DFT results

CaPd2Ge2 in I4/mmm / DFT-r2SCAN / cell parameter a 4.307 angstrom / c-axis lattice parameter 10.13 angstrom / mass per unit volume 7.040 g/cm3 / mean NN distance 2.661 angstrom / minimum nearest-neighbour distance 2.503 angstrom; vs lab value: a = 4.322, c = 9.967 Å (ThCr2Si2-type tetragonal, 300 K, powder XRD)
InGa2P2As in P3m1 / DFT-PBEsol / cell parameter a 4.002 angstrom / c-axis lattice parameter 9.819 angstrom
ordered Si0.625Ge0.375 in P-43m / DFT-PBEsol / cell parameter a 5.513 angstrom / mass per unit volume 3.551 g/cm3 / mean NN distance 2.375 angstrom / Ge–neighbour distance averaged over the 4 closest atoms 2.395 angstrom
TiNbAl6 in C2/m / DFT-PBEsol / cell parameter a 9.391 angstrom / cell length b 3.815 angstrom / c-axis lattice parameter 7.637 angstrom / conventional unit-cell parameter β 114.1 degrees
2H-SnS2 in P-3m1, P substituting for S, 1 in 18 / PBE+D3(BJ) / cell parameter a 3.692 angstrom / c-axis lattice parameter 5.554 angstrom / average nearest-neighbor distance at the 3-coordinate dopant site 2.593 angstrom / ΔV_atom/V_atom -2.566 %
Mg2TiSiO6 in R3 / DFT-r2SCAN / cell parameter a 4.915 angstrom / c-axis lattice parameter 13.55 angstrom
NbMo2 in Fmmm, Ta substituting for Nb, 12.5% Ta / DFT-PBE / cell parameter a 3.204 angstrom / cell length b 4.556 angstrom / c-axis lattice parameter 13.55 angstrom / average nearest-neighbor distance at the 8-coordinate dopant site 2.797 angstrom / ΔV_atom/V_atom 0.111 %
NbRuB in P-62m, S_{B} defect (9-fold site), 11.1% S doping / DFT-PBE / cell parameter a 6.291 angstrom / c-axis lattice parameter 3.302 angstrom / average nearest-neighbor distance at the 9-coordinate dopant site 2.568 angstrom / ΔV_atom/V_atom 1.907 %
Hf2ZrC3 in P-3m1 / DFT-PBEsol / cell parameter a 3.272 angstrom / c-axis lattice parameter 8.014 angstrom
lanthanum dialuminide in I41/amd / DFT-PBE / cell parameter a 5.763 angstrom / c-axis lattice parameter 8.134 angstrom / mass per unit volume 4.742 g/cm3 / mean NN distance 3.044 angstrom / La–neighbour distance averaged over the 16 closest atoms 3.414 angstrom; vs lab value: LaAl2 (Fd-3m): density = 4.74 g/cm³ (X-ray density)
lithium niobite (LiNbO2), Cl_{O} defect, 1/16 substitution / DFT-r2SCAN / cell parameter a 2.923 angstrom / c-axis lattice parameter 10.67 angstrom / average nearest-neighbor distance at the 6-coordinate dopant site 2.347 angstrom / ΔV_atom/V_atom 3.933 %
ordered Ga0.25Al0.75N in P-42m, (001) biaxial strain, ε_∥ = -3% / DFT-PBEsol / cell parameter a 4.275 angstrom / c-axis lattice parameter 4.543 angstrom
ScTaC2 in R-3m / DFT-PBEsol / cell parameter a 3.171 angstrom / c-axis lattice parameter 15.77 angstrom / mass per unit volume 9.067 g/cm3 / mean NN distance 2.233 angstrom / minimum nearest-neighbour distance 2.212 angstrom
AlIn2GaAs4 in P-42m / DFT-r2SCAN / cell parameter a 5.875 angstrom / c-axis lattice parameter 5.911 angstrom / mass per unit volume 5.095 g/cm3 / mean NN distance 2.514 angstrom / As–neighbour distance averaged over the 4 closest atoms 2.551 angstrom
NbSeTe in P3m1, Sb_{Se} defect (site 2 of 4), 8.33% Sb doping / PBE+D3(BJ) / cell parameter a 3.515 angstrom / c-axis lattice parameter 25.52 angstrom / average nearest-neighbor distance at the 3-coordinate dopant site 2.796 angstrom / ΔV_atom/V_atom 0.104 %
β-tin nitride, S_{N} defect (site 1 of 2), 1/16 substitution / DFT-PBEsol / cell parameter a 8.991 angstrom / c-axis lattice parameter 3.461 angstrom / average nearest-neighbor distance at the 3-coordinate dopant site 2.479 angstrom / ΔV_atom/V_atom 4.421 %
GeSi5 in Imm2 / DFT-r2SCAN / cell parameter a 3.872 angstrom / cell length b 11.61 angstrom / c-axis lattice parameter 5.471 angstrom
Pt2S2SeTe in Pm, As_{Te} defect, 25% As doping / PBE+D3(BJ) / cell parameter a 4.723 angstrom / cell length b 3.733 angstrom / c-axis lattice parameter 6.481 angstrom / average nearest-neighbor distance at the 3-coordinate dopant site 2.511 angstrom / ΔV_atom/V_atom -1.567 %
ordered In0.5Ga0.5N in P3m1 / DFT-PBEsol / cell parameter a 3.357 angstrom / c-axis lattice parameter 5.503 angstrom / mass per unit volume 6.574 g/cm3 / mean NN distance 1.995 angstrom / Ga–neighbour distance averaged over the 4 closest atoms 1.999 angstrom
ZrSnSe4 in P2/m, I_{Se} defect (next to 2 Sn and 1 Zr), 1/16 substitution / PBE+D3(BJ) / cell parameter a 6.150 angstrom / cell length b 3.787 angstrom / c-axis lattice parameter 6.736 angstrom / average nearest-neighbor distance at the 3-coordinate dopant site 3.038 angstrom / ΔV_atom/V_atom 3.946 %
ordered GaP0.8As0.2 in Imm2, Si_{Ga} defect (next to 4 P), 20% Si doping / DFT-PBE / cell parameter a 4.143 angstrom / cell length b 19.30 angstrom / c-axis lattice parameter 5.251 angstrom / average nearest-neighbor distance at the 4-coordinate dopant site 2.293 angstrom / ΔV_atom/V_atom -1.860 %
LaAgCoGe2 in I-4m2 / DFT-PBEsol / cell parameter a 4.214 angstrom / c-axis lattice parameter 10.41 angstrom / mass per unit volume 8.098 g/cm3 / mean NN distance 2.643 angstrom / minimum nearest-neighbour distance 2.494 angstrom
Na3Cl2Br in P-6m2 / DFT-PBE / cell parameter a 4.009 angstrom / c-axis lattice parameter 10.64 angstrom / mass per unit volume 2.465 g/cm3 / mean NN distance 2.891 angstrom / minimum nearest-neighbour distance 2.867 angstrom
ordered Hf0.75Zr0.25N in R-3m / DFT-PBEsol / cell parameter a 3.188 angstrom / c-axis lattice parameter 31.29 angstrom / mass per unit volume 12.35 g/cm3 / mean NN distance 2.244 angstrom / minimum nearest-neighbour distance 2.226 angstrom
HgZnSSe in P3m1 / DFT-PBE / cell parameter a 4.115 angstrom / c-axis lattice parameter 27.41 angstrom
ordered Hf0.5Ti0.5S2 in P-3m1 / r2SCAN+D3(BJ) / cell parameter a 3.523 angstrom / c-axis lattice parameter 11.53 angstrom
tungsten sulfoselenide in C2/m / PBE+D3(BJ) / cell parameter a 25.64 angstrom / cell length b 3.216 angstrom / c-axis lattice parameter 5.557 angstrom
PtPdSe4 in P2/m / PBE+D3(BJ) / cell parameter a 4.769 angstrom / cell length b 3.765 angstrom / c-axis lattice parameter 6.538 angstrom
hexagonal GeSb4Te7 in P-3m1, Ti substituting for Sb (site 2 of 2), 1 in 12 / rev-vdW-DF2 / cell parameter a 4.288 angstrom / c-axis lattice parameter 23.61 angstrom / average nearest-neighbor distance at the 6-coordinate dopant site 2.860 angstrom / ΔV_atom/V_atom -0.972 %
wurtzite magnesium telluride in P63mc / DFT-PBE / cell parameter a 4.609 angstrom / c-axis lattice parameter 7.498 angstrom / mass per unit volume 3.657 g/cm3 / mean NN distance 2.818 angstrom / Mg–neighbour distance averaged over the 4 closest atoms 2.819 angstrom; vs lab value: a = 4.53, c = 7.36 Å (wurtzite (B4)), density = 3.81 g/cm³ (β, wurtzite)
ordered Cd0.5Zn0.5O in P3m1, Cl_{O} defect (next to 1 Cd and 3 Zn), 1/18 substitution / DFT-PBEsol / cell parameter a 3.431 angstrom / c-axis lattice parameter 5.669 angstrom / average nearest-neighbor distance at the 4-coordinate dopant site 2.541 angstrom / ΔV_atom/V_atom 3.649 %
hexagonal copper(II) sulfide / DFT-PBEsol / cell parameter a 3.755 angstrom / c-axis lattice parameter 16.23 angstrom / mass per unit volume 4.808 g/cm3 / mean NN distance 2.183 angstrom / minimum nearest-neighbour distance 2.106 angstrom; vs lab value: a = 3.794, c = 16.351 Å (covellite), density = 4.6 g/cm³ (covellite)